Calculated properties

Within GLLB-SC, GaAl5Sb6 (C222) is found to have a computed VBM–CBM gap of 1.63 eV.
Within hybrid DFT (HSE06), cubic ordered VW0.5Mo0.5 (Fm-3m) is found to have a computed VBM–CBM gap of 0.00 eV.
Within LDA (VWN), tetragonal ordered Sc0.25In0.25Al0.5N (P-4m2) is found to have a computed Eg (direct) of 2.053 eV.
Within hybrid DFT (HSE06), rhombohedral LiNbO6Sc2 (R3) (biaxially strained by +3% in the (0001) plane) is found to have a lowest optical phonon frequency at Γ (imaginary shown as negative) of 149.8 cm^-1.
orthorhombic AlCuGaZr (Pmmm) was studied in hybrid DFT (HSE06), where its bulk modulus equals 116 GPa.
rhombohedral O6PbSc2Sn (R3) (biaxially strained by +3% in the (0001) plane) was studied in hybrid DFT (HSE06), where its lowest optical phonon frequency at Γ (imaginary shown as negative) equals 71.48 cm^-1.
Within hybrid DFT (HSE06), tetragonal GaMg2Zr (I4/mmm) is found to have a V/N of 20.6 Å3/atom.
Within PET-OMAD-S (machine-learned potential), orthorhombic AlAsGaInP2 (C2221) is found to have a GH of 35.08 GPa, a polycrystalline Young's modulus (Hill) of 90.19 GPa, a maximum phonon frequency at Γ (simulation cell) of 412.7 cm^-1, an enthalpy of mixing ΔH_mix from the I-4m2 end members In2GaAsP2 and Al2GaAsP2 of -0.393 meV/atom, a Poisson's ratio (Voigt–Reuss–Hill average) of 0.285 and a HV (empirical estimate) of 5.297 GPa.
rhombohedral AsAuGe (R3m) (keeping the AuSiAs lattice) was studied in DFT (r2SCAN) (remark: without LO-TO splitting), where its maximum zone-center phonon frequency (no LO-TO splitting) equals 349 cm^-1.
monoclinic Ca2In4O3S5 (Cm) was studied in DFT (r2SCAN), where its computed VBM–CBM gap equals 1.58 eV.
Within hybrid DFT (HSE06), tetragonal Co4CuLu5 (P4/mmm) is found to have a computed VBM–CBM gap of 0.00 eV.
Within DFT (r2SCAN), delafossite LaCuO2 (R-3m) is found to have a V/N of 18.1 Å3/atom. In the lab, LaCuO2 (R-3m) shows a volume of 18.10 Å³/atom (diffraction).
Within DFT (LDA), Ba2SrZnS4 (Cmmm) is found to have an average electron effective mass of 0.21 m₀.
Within hybrid DFT (HSE06), hexagonal AgRbTe (P-6m2) (keeping the CsAgTe lattice) is found to have a computed VBM–CBM gap of 1.05 eV.
PbHg3S4 (I-42m) was studied in DFT (PBEsol), where its C13 equals 49.17 GPa, its C33 equals 61.05 GPa, its C44 equals 4.11 GPa, its Poisson's ratio (Voigt–Reuss–Hill average) equals 0.447, its isotropic aggregate VP equals 2.938 km/s and its polycrystalline shear wave velocity equals 0.910 km/s.
Within PET-OMAD-S (machine-learned potential), AgInSb (Ima2) is found to have a V/N of 22.5 Å3/atom.
Within r²SCAN0, rhombohedral ordered ZnS0.25Se0.5Te0.25 (R3m) is found to have a computed VBM–CBM gap of 2.35 eV.
Sr4Mg2Sb3As (Cm) was studied in PBEsol+D3 (remark: doubtful: it includes the strain energy of another functional's geometry), where its E_form equals -0.98 eV per atom.
Within EAM (force field), Ti3Cu (Immm) is found to have a bulk modulus of 110 GPa.
2H-gallium arsenide was studied in PET-OMAD-S (machine-learned potential), where its E_form equals -0.31 eV per atom. In the lab, GaAs (F-43m) shows a formation enthalpy of -17.7 kcal/mol (298 K).
Within DFT (PBEsol), orthorhombic ordered Mg0.2Hg0.8S0.2Te0.8 (Imm2) is found to have an E_form of -0.32 eV per atom.
Within DFT (PBEsol), tetragonal Br2Cs2F4Te (I4/mmm) (remark: doubtful) is found to have a hole effective mass (harmonic mean over directions) of 1.105 m₀.
trigonal AlN3ScY (P3m1) (uniaxial ε_[1-100] = +1.6%, ε⊥ = 0) was studied in SCAN0, where its computed Eg (direct) equals 3.672 eV.
hexagonal CoMo3Rh2 (P-6m2) was studied in DFT (LDA), where its E_form equals -0.03 eV per atom.
tetragonal CuHfZr (P4/mmm) was studied in DFT (r2SCAN), where its density ρ equals 9.748 g/cc, its average nearest-neighbour interatomic distance equals 2.842 Å, its cell length a equals 3.186 Å, its c-axis lattice parameter equals 11.18 Å and its avg. NN distance at the Zr site (13 neighbors) equals 3.084 Å.
Within HISS, tetragonal ordered MgS0.8Te0.2 (I-4m2) (biaxially strained by +2.25% in the (001) plane) is found to have a lowest optical phonon frequency at Γ (imaginary shown as negative) of 58.58 cm^-1.
Within r²SCAN0+SOC, trigonal F6GeInNa (P312) (keeping the NaInSnF6 lattice) is found to have a computed VBM–CBM gap of 5.98 eV.
rhombohedral F6IrNa (R-3) was studied in CHGNet 0.3.0 (machine-learned potential), where its V/N equals 15.8 Å3/atom.
rhombohedral NbSe12Y6 (R-3) was studied in MACE-MPA-0 (machine-learned potential), where its E_form equals -1.53 eV per atom.
Within DFT (LDA), hexagonal AsCaIr (P-6m2) is found to have an electronic density of states near the Fermi level (within about 0.2 eV) of 0.635 states/eV per atom and a ⟨vF⟩ of 5.118 10⁵ m/s.
orthorhombic ReRh2 (Immm) was studied in HISS, where its computed VBM–CBM gap equals 0.00 eV.
tetragonal AgLuO2Y (I4mm) was studied in hybrid DFT (HSE06), where its computed VBM–CBM gap equals 0.00 eV.